Computed values

With r2SCAN, we obtain for LaBi2GaBr3 in P4/mmm an energy of formation of -0.75 eV per atom.
Calculations on Sn$_3$CGe$_2$ in P3m1 with PET-OMat-S (machine-learned potential) yield an energy of formation of 0.48 eV per atom.
Calculations on MgCdZnO$_3$ in Cm with PBE (remark: doubtful: it includes the strain energy of another functional's geometry) yield an energy of formation of -1.67 eV per atom.
Calculations on AgTaO3 in R-3c with PBEsol (remark: doubtful: it includes the strain energy of another functional's geometry) yield an energy of formation of -2.02 eV per atom.
With PBE+D3(BJ), we obtain for Cs$_5$KTe$_2$H$_2$ in I4/mmm an energy of formation of -0.72 eV per atom.
With PW91, we obtain for Ag$_2$In$_3$ in P$\bar{3}$m1 (remark: doubtful: it includes the strain energy of another functional's geometry) an energy of formation of 0.03 eV per atom.
Calculations on a nanosheet of ScGe$_2$SbS$_5$ in P3m1 (1-layer-thick film) with rev-vdW-DF2 yield an energy of formation of -0.78 eV per atom.
Calculations on PtSn4 in Ccce with PBE yield an energy of formation of -0.20 eV per atom.
With PBEsol, we obtain for HfCoNiSi$_2$ in I$\bar{4}$m2 an energy of formation of -0.81 eV per atom.
Calculations on ZrMoTi$_6$S$_{16}$ in Immm with r2SCAN yield an energy of formation of -1.32 eV per atom.
With PBE+D3(BJ), we obtain for BaSr2PbO in P4/mmm an energy of formation of -1.48 eV per atom.
With vdW-DF-cx, we obtain for NbWSe$_4$ in Cm (remark: doubtful: it includes the strain energy of another functional's geometry) an energy of formation of -0.72 eV per atom.
With SevenNet-l3i5 (machine-learned potential), we obtain for Mg$_2$TiSn$_3$O$_{10}$ in Cm an energy of formation of -2.14 eV per atom.
With PBEsol, we obtain for Nb8C5N in Cmmm (remark: doubtful: it includes the strain energy of another functional's geometry) an energy of formation of -0.69 eV per atom.
Calculations on Ga$_3$BP$_4$ in P$\bar{4}$3m with PET-MAD-S 1.6 (machine-learned potential) yield an energy of formation of -0.38 eV per atom.
With r2SCAN+rVV10, we obtain for BaZrAl4Ge4 in P2/m (remark: doubtful: it includes the strain energy of another functional's geometry) an energy of formation of -0.28 eV per atom.
With PET-OMat-S (machine-learned potential), we obtain for HfNb$_2$CN$_2$ in Imm2 an energy of formation of -1.11 eV per atom.
Experimentally, SrSi2 (I41/amd) has a formation enthalpy of -120.9 kJ/mol (298 K, Knudsen effusion mass spectrometry and weight loss). Calculations on cubic SrSi$_2$ with LDA (remark: doubtful: it includes the strain energy of another functional's geometry) yield an energy of formation of -0.43 eV per atom.
With PET-MAD-S 1.6 (machine-learned potential), we obtain for Ge4Si in Imm2 an energy of formation of 0.00 eV per atom.
Calculations on Hf3SSe5 in Cm with PBE (remark: doubtful: it includes the strain energy of another functional's geometry) yield an energy of formation of -1.45 eV per atom.
Calculations on Pb5S3SeTe in R3m with LDA (remark: doubtful: it includes the strain energy of another functional's geometry) yield an energy of formation of -0.52 eV per atom.
With revPBE, we obtain for CaZnCu$_4$ in Cmmm (remark: doubtful: it includes the strain energy of another functional's geometry) an energy of formation of -0.13 eV per atom.
Calculations on CoNiB2 in Pmn21 with PBEsol yield an energy of formation of -0.39 eV per atom.
Calculations on MnWCoNi in Fmmm with LDA yield an energy of formation of -0.05 eV per atom.